First-principles data

Crystal & Space group & System & Functional & Result & experiment \\
\hline
NbSe$_{7}$TeW$_{3}$ & P3m1 & $\mathrm{P_{Se}}$ (site 4 of 7), site fraction 1/21 & r2SCAN+D3(BJ) & lattice parameter a 3.363 Å; c-axis lattice parameter 26.15 Å; ⟨d⟩ from the doped site to its 3 NNs 2.432 Å; relative change in volume per atom -0.248 % & - \\
LaO$_{5}$SiY & Pc & - & r²SCAN & lattice parameter a 9.158 Å; b lattice parameter 7.370 Å; c-axis lattice parameter 6.809 Å; conventional unit cell angle β 108.4 degrees & - \\
U2Rh2In & P4/mbm & - & GGA-PBEsol & lattice parameter a 7.542 Å; c-axis lattice parameter 3.478 Å & a = 7.553 Å (X-ray diffraction) \\
SSeZn$_{2}$ & Cm & - & HSE06 & lattice parameter a 6.809 Å; b lattice parameter 3.931 Å; c-axis lattice parameter 19.44 Å & - \\
ZrSi2C3 & Pmm2 & - & r²SCAN & lattice parameter a 3.224 Å; b lattice parameter 9.814 Å; c-axis lattice parameter 4.645 Å & - \\
CoIr$_{2}$Sc$_{3}$Sn$_{3}$ & P$\bar{6}$2m & $\mathrm{Zr_{Sc}}$, site fraction 1/9 & r²SCAN & lattice parameter a 7.567 Å; c-axis lattice parameter 3.278 Å; ⟨d⟩ from the doped site to its 13 NNs 3.031 Å; relative change in volume per atom 0.149 % & - \\
AlInMg$_{3}$O$_{6}$ & R3m & - & r²SCAN & lattice parameter a 3.280 Å; c-axis lattice parameter 40.39 Å & - \\
Cd4Zn4S3Se5 & P3m1 & Cu substituting for Zn (site 2 of 4), 1 in 12 & r²SCAN & lattice parameter a 4.076 Å; c-axis lattice parameter 27.08 Å; ⟨d⟩ from the doped site to its 4 NNs 2.434 Å; relative change in volume per atom -0.410 % & - \\